Simulation summary

According to PBEsol, the (010) face of In<sub>5</sub>P<sub>2</sub>AsSb<sub>2</sub> (space group Cm) (d<sub>slab</sub> = 4.4 Å) has a calculated E<sub>g</sub>^dir of 1.472 eV. At the LDA level, a 2D form of SnGeS<sub>2</sub>Se<sub>2</sub> (space group Pm) (layer count 2) (remark: doubtful: the gap is so narrow that the bands may be crossed or inverted) shows a calculated E<sub>g</sub>^dir of 0.259 eV. According to PBE0@PBE, the (11-20) face of AlGaN<sub>2</sub> (space group P3m1) (d<sub>slab</sub> = 9.4 Å) has a calculated E<sub>g</sub>^dir of 4.338 eV. According to r2SCAN, MoSTe (space group R3m) has a calculated E<sub>g</sub>^dir of 1.503 eV. According to HSE06, rhombohedral Al<sub>4</sub>C<sub>3</sub> has a calculated E<sub>g</sub>^dir of 2.938 eV. According to HSE06, a sheet of GeSb2Se2Te2 (space group R3m) (1 layer) has a calculated E<sub>g</sub>^dir of 0.500 eV. According to SCAN, OsSbSe (space group P2<sub>1</sub>/c) has a calculated E<sub>g</sub>^dir of 1.448 eV. According to LDA (VWN), Li<sub>3</sub>LaBi<sub>2</sub> (space group P-3m1) (remark: doubtful: the gap is so narrow that the bands may be crossed or inverted) has a calculated E<sub>g</sub>^dir of 0.639 eV. At the PBE0 level, MoSeTe (space group P6<sub>3</sub>mc) shows a calculated E<sub>g</sub>^dir of 2.284 eV. At the PBEsol level, the (10-10) surface of wurtzite ZnTe (space group P63mc) (11.1 Å film) shows a calculated E<sub>g</sub>^dir of 1.663 eV. Experimentally, ZnTe (P63mc) has a band gap of 2.3 eV (nanostructure, micro-photoluminescence of single nanowires at room temperature). At the HSE06@PBE level, a 2D form of BiSbTe<sub>3</sub> (space group R3m) (layer count 3) shows a calculated E<sub>g</sub>^dir of 0.557 eV. At the PBE level, the (11-20) face of TiSiC<sub>2</sub> (space group P3m1) (d<sub>slab</sub> = 9.7 Å) shows a calculated E<sub>g</sub>^dir of 0.961 eV. At the LDA level, a (010) film of ZrO2 (about 10 Å thick, with Se for the outermost O) shows a calculated E<sub>g</sub>^dir of 1.850 eV. At the HSE06 level, the (010) face of In<sub>2</sub>AlAs<sub>2</sub>Sb (space group Imm2) (d<sub>slab</sub> = 8.6 Å) shows a calculated E<sub>g</sub>^dir of 1.367 eV. At the LDA level, the (100) face of MgZnHgTe<sub>3</sub> (space group Imm2) (d<sub>slab</sub> = 11.2 Å) shows a calculated E<sub>g</sub>^dir of 1.121 eV. At the RPBE+D3 level, the (100) surface of In2AlAs3 (space group I-4m2) (8.5 Å film) shows a calculated E<sub>g</sub>^dir of 1.089 eV.